Computed values

Crystal; Space group; System; Theory; Remark; Result; lab value
ZrTi4Co; P4/mmm; -; DFT-HSE06; -; net magnetization 0.06 μB per atom; -
UNiGa5; No. 123; -; HSEsol; not the ground state; net magnetization 0.28 μB per atom; -
Re2VS4Se2; No. 156; -; rMGGAC; doubtful: the cells may be in different spin or electronic states, so their differences needn't come from the stated change; spin polarization near EF 56.63 %; -
Hf6MnAsP; No. 174; ferromagnetic (10-10) planes stacked antiferromagnetically; optPBE-vdW; doubtful; net magnetization 0.00 μB per atom; -
ordered Mg0.5Zn1.5NiSi; No. 156; -; DFT-r2SCAN; -; "mass density 5.989 g cm⁻³; nearest-neighbor distance averaged over all atoms 2.442 Å; unit-cell parameter a 3.979 Å; lattice constant c 7.969 Å; average distance from the Ni site to its 11 nearest neighbors 2.559 Å"; -
ZrAu4; No. 87; biaxially strained by +1% in the (001) plane; HSEsol+SOC; -; "DOS within ~0.2 eV of EF 0.212 states/eV per atom; strain energy Es 1.093 meV per atom; ⟨σ∥⟩ (tension positive) 0.798 GPa"; -
Fe2WCSn; No. 123; -; DFT-PBEsol; doubtful; "magnetocrystalline anisotropy energy (positive for an easy axis) 0.258 meV per atom; E_MCA/V (easy axis positive) 3.260 MJ/m³"; -
C8H16N2O8S2; No. 2; -1.5% uniaxial deformation along [001]; PET-MAD-S 1.6+D3(BJ) (machine-learned potential); -; atomic volume 8.8 Å³/atom; unstrained C8H16N2O8S2 (P-1): volume = 9.32 Å³/atom (295 K, diffraction)
KSrBi; P4/nmm; -; DFT (LDA); -; "frequency of the lowest Γ-point optical mode (negative values denote imaginary frequencies) 31.17 cm-1; strong-absorption edge at α = 10 × 10⁴ cm⁻¹ 1.593 eV; reflectivity at 589 nm 36.84 %; index of refraction at 589 nm 3.679; imaginary refractive index (589 nm) 1.187; index of refraction at 193 nm 0.664"; -
CmPt2; No. 227; external pressure of 3 GPa; DFT-r2SCAN; -; frequency of the lowest Γ-point optical mode (negative values denote imaginary frequencies) 43.41 cm-1; -
TiTa2Mo; No. 225; -; WC; doubtful: it includes the strain energy of another functional's geometry; total-energy difference E − E_Immm 19.40 meV per atom; -
ordered Cu2CdSi0.5Ge0.5S4; No. 38; -; SevenNet-l3i5 (machine-learned potential); -; formation energy from the elements -0.47 eV atom⁻¹; -